## ordered Ga0.75Al0.25N (Pm), (001)-plane biaxial strain: +2%
HSE06@PBE results
theoretical minimum direct band gap: 3.366 eV
experiment: Ga0.75Al0.25N (alloy, P63mc): band gap = 3.95 eV (film, 106 nm, 300 K, spectroscopic ellipsometry)

## Ge2HfN4 (Pm)
HSE06@PBE results
theoretical minimum direct band gap: 2.771 eV

## Sb2O5 (P21/c), pressure: 10 GPa
DFT-r2SCAN results
remark: doubtful
theoretical minimum direct band gap: 1.407 eV

## ZnV2O6 (C2/m)
DFT-r2SCAN results
remark: doubtful: this method may have relaxed the cell to another structure than the given one
theoretical minimum direct band gap: 2.783 eV

## ZrSi5N8 (I-4)
rev-vdW-DF2 results
theoretical minimum direct band gap: 3.343 eV

## alpha-BeO
PW91 results
theoretical minimum direct band gap: 7.597 eV
experiment: band gap = 10.59 eV (wurtzite)

## ordered W0.5Mo0.5Te1.25S0.25Se0.5 (Cm)
vdW-DF-cx results
theoretical minimum direct band gap: 0.959 eV

## ordered ZnS0.5Se0.5 (P3m1), pressure: 2 GPa
DFT-HSE06 results
theoretical minimum direct band gap: 2.581 eV

## 4H-SiC
PBE+rVV10L results
theoretical minimum direct band gap: 3.304 eV
experiment: SiC (3C, F-43m): smallest direct gap = 6.0 eV (298 K)

## Cd3SeTe2 (Imm2), (010)-plane biaxial strain: -0.75%
DFT-PBEsol results
theoretical minimum direct band gap: 0.480 eV

## WMo3Se8 (P-6m2)
DFT-PBE results
theoretical minimum direct band gap: 1.308 eV

## ordered Hf0.5Zr0.5O2 (R-3m)
DFT-PBE results
theoretical minimum direct band gap: 3.666 eV